With HISS, we obtain for a (100)-oriented Ag2SnTe3 surface [Cmc21] (t_film = 13.5 Å) an ionization energy of 5.53 eV.
With DFT-HSE06, we obtain for LaFeO3 [Pnma] a largest spin moment on one atom of 4.128 μB. In the lab, LaFeO3 (Pnma) shows an ordered moment of 4 μB (for Fe, 290 K, neutron powder diffraction).
With DFT-PBEsol, we obtain for LiZn3Sc8Ni4 [I4/mmm] a volume of 16.8 Å³/atom.
With PET-MAD-S 1.6 (machine-learned potential), we obtain for the point defect Nb_W (site 3 of 3) in W3ReSe8 [Pmm2] (on 1 of 6 sublattice sites) (remark: doubtful: it includes the strain energy of another functional's geometry) a substitution energy of -1.29 eV.
Calculations on a (010)-oriented InAuAs2 surface [C2/m] (t_film = 7.4 Å) with DFT-r2SCAN yield a mean distance to the nearest neighbour of 2.567 Å, a distance between the film's outermost nuclei of 5.940 Å and a shortest distance between two atoms of 2.456 Å.
With HISS, we obtain for the (11-20) surface of Ti6GaC [R-3] (3.9 Å film) (remark: doubtful: it includes the strain energy of another functional's geometry) a surface energy of 2.25 J/m2.
With DFT-PBEsol, we obtain for the point defect V_Cu[0] in Ru2NiCu [P4/mmm] (relative to the pure elements, supercell of 36 atoms) a formation energy of 1.59 eV.
With TASK, we obtain for Cs2MoOBr5 [I4mm] a largest spin moment on one atom of 1.015 μB.
With DFT-r2SCAN, we obtain for MgNb2C [Cm] (remark: doubtful: the average over energy may be far from the value at the Fermi level itself, and can even change the other way) a density of states within about 0.4 eV of the Fermi level of 0.551 states/eV per atom.
Calculations on the (100) surface of SnGe3 [C2] (4.2 Å film, hydrogen-capped) with DFT (LDA) yield an ionization energy of 4.94 eV.
Calculations on the point defect Al_Fe in Ba3Fe2SnO9 [P4/mmm] (on 1 of 4 sublattice sites) with DFT-PBEsol yield a substitution energy of -3.49 eV.
Calculations on MgHgS2 [R-3m] with DFT-PBEsol yield a mean electron effective mass of 0.27 m_e.
Calculations on a (11-20)-oriented YIr2O6 surface [P-31m] (t_film = 5.2 Å) with DFT-r2SCAN (remark: not the ground state) yield an electron affinity of 5.43 eV.
Calculations on a (110)-oriented PdNiZnIn surface [F-43m] (t_film = 6.5 Å) with DFT-r2SCAN yield a surface energy of 1.13 J/m2.
With DFT-r2SCAN, we obtain for a (001)-oriented AgBS2 surface [C2/c] (t_film = 4.6 Å) an ionization energy of 6.34 eV.
Calculations on the point defect Zr_U in Th3P4-type U3Sb4 (on 1 of 12 sublattice sites) with r2SCAN+SOC (remark: doubtful: the moment doesn't fit the electron count, so bands are partly filled on this k-mesh) yield a theoretical gap between filled and empty levels of 0.000 eV.
Calculations on Pd3CuO6 [Cmmm] with BEEF-vdW yield a density of states within about 0.4 eV of the Fermi level of 0.343 states/eV per atom.
With HSE06+D3, we obtain for a nanosheet of ZrSn3Se8 [P2/m] (layer count 2) an ionization energy of 6.44 eV.
With DFT-r2SCAN, we obtain for NaLiB12C2 [Pm] a volume of 7.7 Å³/atom.
Calculations on the point defect Sn_i[0] in AgMnSnSe4 [Imma] (calculated in a cell of 28 atoms) with DFT-HSE06 yield a density of states within about 0.4 eV of the Fermi level of 0.203 states/eV per atom, a spin polarisation near the Fermi level of 44.07 %, a net spin moment of the cell of 16.47 μB and a largest spin moment on one atom of 4.279 μB.
With DFT-r2SCAN, we obtain for Na substituting for K in RbKHgTe [F-43m] (1 in 8) a lattice constant a of 8.434 Å, a mean distance from the doped site to its 8 nearest neighbours of 3.535 Å and a change in volume per atom of -1.194 %.
With HISS, we obtain for a thin (001)-oriented layer of HfZr2Rh3 (~15 Å thick, indexed on the ordered crystal's axes) a theoretical band gap of 0.00 eV.
Calculations on the point defect V_Cs[0] in CsPbIrH6 [P3m1] (calculated in a cell of 72 atoms) with DFT-PBEsol yield a net spin moment of the cell of 0.999 μB and a largest spin moment on one atom of 0.099 μB.
Calculations on the point defect Be_Sn in stannite Cu2HgSnSe4 (on 1 of 4 sublattice sites) with DFT-r2SCAN yield a lattice constant a of 5.780 Å, a lattice constant c of 11.40 Å, a mean distance from the doped site to its 4 nearest neighbours of 2.261 Å and a change in volume per atom of -3.715 %.